First-principles data

InNaLi2Cl6 [R3, no. 146], -1.6% equibiaxial strain in (10-10) / HSE (remark: without LO-TO splitting) / maximum zone-center phonon frequency (no LO-TO splitting) 283 cm⁻¹
AlZnAsTe [R3m, no. 160] / GGA-PBEsol (remark: without LO-TO splitting) / maximum zone-center phonon frequency (no LO-TO splitting) 336 cm⁻¹
rock-salt BaO [Fm-3m], +2.4% biaxial strain in the (001) plane, other dimensions held / GGA-PBEsol (remark: without LO-TO splitting) / maximum zone-center phonon frequency (no LO-TO splitting) 98 cm⁻¹; vs experimental value: unstrained BaO (Fm-3m): highest zone-centre phonon = 146 cm⁻¹ (infrared TO mode)
ZrSn2SiO8 [Cmm2] / PET-OMAD-S (machine-learned potential) (remark: without LO-TO splitting) / maximum zone-center phonon frequency (no LO-TO splitting) 787 cm⁻¹